DFT results

## cristobalite-type BAsO4 (I-4)
r²SCAN+rVV10 results
theoretical density: 3.71 g/cm^3
decomposition energy (negative if stable): -53 meV per atom
cohesive energy E_c: 5.33 eV per atom
expt.: density = 3.64 g/cm³

## rhombohedral Zr11N12 (R-3m)
r²SCAN results
theoretical density: 6.92 g/cm^3
decomposition energy (negative if stable): 95 meV per atom
cohesive energy E_c: 7.04 eV per atom
Fermi-level density of states: 0.25 per eV per atom

## tetragonal HgPd3 (I4/mmm)
r²SCAN results
compression modulus: 157 GPa

## Cu3Sn (P63/mmc), (0001) surface
r²SCAN+rVV10 results
surface energy σ: 1.28 J m-2

## Ca6La5AuGa18O6S36 (P1)
HSE06 results
cell volume per atom: 22.1 Å³/atom

## orthorhombic TiO2 (Pmmn), without spin polarization
r²SCAN results
cell volume per atom: 11.4 Å³/atom
expt.: TiO2 (P42/mnm): volume = 10.41 Å³/atom (diffraction)

## hexagonal ScLuSeS (P63mc), without spin polarization
r²SCAN results
theoretical density: 6.90 g/cm^3
cohesive energy E_c: 5.44 eV per atom
Fermi-level density of states: 0.30 per eV per atom

## monoclinic Si3O4 (C2)
r²SCAN results
cell volume per atom: 13.5 Å³/atom

## tetragonal AgLiB2S4 (I-4)
r²SCAN results
heat of formation: -0.62 eV per atom

## monoclinic Au2Pt3Mg3B (C2/m)
r²SCAN results
heat of formation: -0.54 eV per atom

## tetragonal RhLaC2 (P41)
r²SCAN results
shear modulus: 57.4 GPa
Young's modulus of elasticity: 153 GPa

## tetragonal Ru3Zr10N6 (I4/mmm), (110) facet
r²SCAN results
surface energy σ: 1.79 J m-2

## triclinic SrLi2Br4 (P-1)
r²SCAN results
compression modulus: 14 GPa

## monoclinic Pb3AgBa3 (C2/m)
r²SCAN results
mean formation energy of a set of vacancies: 1.16 eV

## Cs2NaGdHF5 (Amm2)
HSE06 results
theoretical minimum direct band gap: 5.05 eV

## orthorhombic PdK2Te2 (Immm)
HSE06 results
theoretical electronic band gap: 0.91 eV

## Ir2GeSb (P21/m), (011) surface
r²SCAN results
surface energy σ: 1.23 J m-2

## orthorhombic NbTi3LaN5 (Cmc21), (130) facet
r²SCAN results
vacuum work function: 2.63 eV

## tetragonal AlGa2Zr (I4/mmm), (213) facet
r²SCAN results
surface energy σ: 1.42 J m-2

## ScTa3N6 (Ia-3)
r²SCAN results
shear modulus: 120 GPa
Young's modulus of elasticity: 312 GPa

## triclinic Y2Si2O7 (P-1)
HSE06 results
theoretical electronic band gap: 6.66 eV

## hexagonal SnPt2Sb (P-6m2)
r²SCAN results
heat of formation: -0.53 eV per atom

## monoclinic Ga5InO8F2 (C2/m), (001) facet, atoms: as cut
r²SCAN+rVV10 results
ionisation energy I at the semilocal level: 9.37 eV
EA (semi-local DFT): 6.74 eV

## trigonal WMnAg2O6 (P-31c)
HSE06+D3 results
net magnetic moment μ: 0.00 μB per atom

## CoHfN2 (P3m1)
r²SCAN results
largest atomic magnetic moment: 2.10 μ_B
magnetization: 0.00 T
Fermi-level spin polarization magnitude: 0.00 %
FM stabilisation energy against the most favourable competing order: -37 meV per magnetic atom

## Mg11HfBeSi11As24 (P1)
r²SCANh results
theoretical electronic band gap: 2.08 eV

## cubic NbAlSrBaO6 (F-43m)
HSE06 results
theoretical electronic band gap: 4.49 eV

## trigonal SnInCuCo2Ta2HfGe (P3m1), (0001) facet, without spin polarization
r²SCAN results
remark: may be polar
surface energy σ: 1.97 J m-2

## monoclinic HfCu2I6 (P21/c), (10-2) facet
r²SCAN+rVV10 results
surface energy σ: 0.23 J m-2

## Bi6Sc5IrTe6O36 (P321)
HSE06 results
theoretical electronic band gap: 2.83 eV

## tetragonal AlCuO2 (P41212), (100) facet
r²SCAN results
surface energy σ: 1.02 J m-2

## monoclinic Zn3HgGe4I16 (Pm)
HSE06 results
theoretical electronic band gap: 2.57 eV